cubic ordered VWSn₀.₂₅Si₀.₇₅ (space group P-43m, no. 215) by PET-OMat-S (machine-learned potential) -> cell volume per atom 18 Å³/atom
Pb3HfZr2O9 (space group Cmmm) by PBE -> cell volume per atom 15 Å³/atom
orthorhombic Ni₂AuSn (space group Cmcm, no. 63), +1.2% uniaxial strain along [100] by PET-MAD-S 1.6 (machine-learned potential) -> cell volume per atom 14 Å³/atom
La2RuTiO6 (space group Fm-3m), at 15 GPa by LDA -> cell volume per atom 11 Å³/atom
orthorhombic Ag₅NiSn₂ (space group Pmm2, no. 25), at 6 GPa by PET-MAD-S 1.6 (machine-learned potential) -> cell volume per atom 17 Å³/atom
orthorhombic ordered Hf₀.₂₅Zr₀.₂₅Ti₀.₅GeSi (space group C222, no. 21), +0.75% uniaxial strain along [010] by CHGNet 0.3.0 (machine-learned potential) -> cell volume per atom 17 Å³/atom
trigonal ordered BiTe₀.₅Se₀.₅ (space group P3m1, no. 156), +2.25% biaxial strain in the (0001) plane by MACE-MPA-0+D3(BJ) (machine-learned potential) -> cell volume per atom 32 Å³/atom
trigonal Ga₆PAs₅ (space group P3m1, no. 156), -1.2% biaxial strain in the (10-10) plane by GFN1-xTB (tight binding) -> cell volume per atom 23 Å³/atom
rutile-type TaO₂, +1% biaxial strain in the (001) plane by PBE -> cell volume per atom 12 Å³/atom; vs lab value: unstrained TaO2 (I41/a): volume 11.31 Å³/atom (diffraction)
monoclinic ordered Sn₀.₂Ge₀.₈Se₀.₂Te₀.₈ (space group Cm, no. 8), +2% biaxial strain in the (010) plane by PBEsol -> cell volume per atom 27 Å³/atom
rhombohedral ordered CdS₀.₅Se₀.₅ (space group R-3m, no. 166) by LDA -> cell volume per atom 21 Å³/atom
orthorhombic Zr₂TiNbC₂Si₂ (space group Pmm2, no. 25), +0.8% biaxial strain in the (010) plane by r2SCAN -> cell volume per atom 16 Å³/atom